Simulation summary

DFT-r2SCAN predicts that Sc4SiSe3 [I4/mmm] (+2% uniaxial strain along [100]) has a calculated E_gap of 0.0 eV.
Experiment gives Lu2O2S (P-3m1) a density of 8.9 g/cm³ and a = 3.708 Å (powder XRD). DFT-r2SCAN predicts that Lu₂O₂S [P3̄m1, #164] has a crystallographic density D_x of 8.952 g cm⁻³, a mean nearest-neighbor separation of 2.331 Å, an a of 3.700 Å, a lattice parameter c of 6.479 Å and a mean Lu-site bond distance (CN = 4) of 2.219 Å.
PET-OMat-S (machine-learned potential) gives CdAlSbSe [R3m, #160] (-3.6% (0001) biaxial strain, out-of-plane dimension fixed) an E_strain of 28.07 meV per atom and a half-trace of the in-plane stress tensor (compression negative) of -4.499 GPa.
GW (G0W0 from r2SCAN) gives Mg₂ZnTe₃ [Cmc2₁, #36] a calculated E_gap of 3.6 eV.
DFT-PBEsol predicts that Y2Ru3Pt [R-3m] has a crystallographic density D_x of 10.72 g cm⁻³, a mean nearest-neighbor separation of 2.769 Å, an a of 5.197 Å, a lattice parameter c of 13.43 Å and a mean Y-site bond distance (CN = 16) of 3.139 Å.
DFT-r2SCAN gives BaNi₂Si₂N [I4/mmm, #139] a softest optical mode frequency at q = 0 (negative if unstable) of 138.8 cm⁻¹.
When unstrained BN (hexagonal, P63/mmc) is measured, the band gap is 5.95 eV. optB88-vdW predicts that w-BN [P63mc] (+2.25% shear strain between [11-20] and [1-100]) has a calculated E_gap of 5.4 eV.
DFT-PBEsol gives CsGaAsH [P3m1, #156] a Voigt–Reuss–Hill shear modulus of 21.56 GPa, an E_VRH of 53.46 GPa, a stiffness matrix element C11 of 79.85 GPa, a stiffness matrix element C12 of 22.13 GPa and a stiffness matrix element C13 of 18.46 GPa.
CAM-B3LYP predicts that Cu2SiO3 [Cmc21] has a calculated minimum direct band gap of 6.057 eV.
DFT-PBEsol gives BaHSCl [P63mc] a total (electronic + ionic) dielectric constant of 8.
SevenNet-0+D3(BJ) (machine-learned potential) gives CdZn₃SnO₆ [R3m, #160] a softest optical mode frequency at q = 0 (negative if unstable) of 42.19 cm⁻¹.
rVV10 gives TiBr₂Cl [P1, #1] (remark: doubtful: the gap is so narrow that the bands may be crossed or inverted) a calculated E_gap of 0.0 eV.
HSE12 gives GeGa₂O₄ [Ama2, #40] ((010) biaxial strain, ε = +2%) a calculated minimum direct band gap of 5.032 eV.
DFT-r2SCAN gives La₂Fe₂Al₂C [C2/m, #12] (+1.6% (001) biaxial strain, out-of-plane dimension fixed) a softest optical mode frequency at q = 0 (negative if unstable) of 97.17 cm⁻¹.
DFT-PBEsol predicts that LuInC₃N₆ [R3, #146] has a compression modulus of 59 GPa.
DFT-PBEsol gives TiCu₂Al [Fm3̄m, #225] ((110) biaxial strain, ε = +2%) a softest optical mode frequency at q = 0 (negative if unstable) of 123.1 cm⁻¹.
DFT-PBEsol gives CaZrRhAl [F4̄3m, #216] a Voigt–Reuss–Hill shear modulus of 43.87 GPa, an E_VRH of 116.3 GPa, a stiffness matrix element C11 of 162.0 GPa, a stiffness matrix element C12 of 85.19 GPa and a stiffness matrix element C44 of 47.96 GPa.
PET-OMat-S+D3(BJ) (machine-learned potential) predicts that rutile SnO₂ ((110) biaxial strain, ε = -3%) has an E_strain of 37.12 meV per atom and a half-trace of the in-plane stress tensor (compression negative) of -17.09 GPa.
HLE16 gives CaCu₂SiSe₄ [I4̄2m, #121] (fixed CaCu₂SiS₄ cell) a mean clamped-ion dielectric constant of 5.939 and an orientationally averaged refractive index in the long-wavelength limit of 2.437.
HISS gives Ca₂N₂H [C2/c, #15] a calculated E_gap of 0.0 eV.
DFT-r2SCAN gives Li₃CeBi₂ [P3̄m1, #164] a maximum spin magnetic moment on a single atom of 1.056 Bohr magnetons.
r2SCAN+rVV10 gives ordered Ti₀.₅Zr₀.₅S₀.₅Se₁.₅ [P3m1, #156] (fixed TiPtSSe₃ cell) a softest optical mode frequency at q = 0 (negative if unstable) of 42.87 cm⁻¹.
DFT-HSE06 gives Zn₂SnTe₂Se₂ [P2, #3] a calculated E_gap of 0.6 eV.
r2SCAN-L gives HfZn₅ [Cmmm, #65] a DOS within ~0.2 eV of E_F of 0.345 states/eV per atom.
DFT-r2SCAN gives Zn₂As [P4/nmm, #129] a crystallographic density D_x of 6.534 g cm⁻³, a mean nearest-neighbor separation of 2.635 Å, an a of 3.997 Å, a lattice parameter c of 6.544 Å and a mean first-shell distance at the Zn site of 2.837 Å.
DFT-HSE06 gives NaLa₂RuO₆ [C2/m, #12] (remark: not the ground state) a crystallographic density D_x of 6.250 g cm⁻³, a mean nearest-neighbor separation of 2.050 Å, an a of 9.840 Å, a b-axis lattice constant of 5.626 Å, a lattice parameter c of 5.733 Å and a conventional unit-cell parameter β of 123.5 °.
PBEsol+SOC predicts that Si₃GeSn₂ [I4̄m2, #119] ((001) biaxial strain, ε = +2%) has a volume per atom of 26 Å3/atom.
DFT-r2SCAN predicts that GaPOSe₂S [P1, #1] (remark: doubtful) has an average electron effective mass of 0.90 m₀.
DFT-HSE06 gives ordered Cs₀.₅Rb₀.₅CaSb [P4mm, #99] (remark: doubtful) a hole conductivity effective mass (directional harmonic mean) of 2.236 m₀.
SCAN+rVV10 predicts that Y₆Al₂N [Fm3̄m, #225] has a volume per atom of 24 Å3/atom.
DFT-PBEsol gives HfZrInN [P-3m1] a compression modulus of 151 GPa.
PET-OMat-S (machine-learned potential) predicts that HfTiSi [P4/nmm, #129] has a volume per atom of 17 Å3/atom.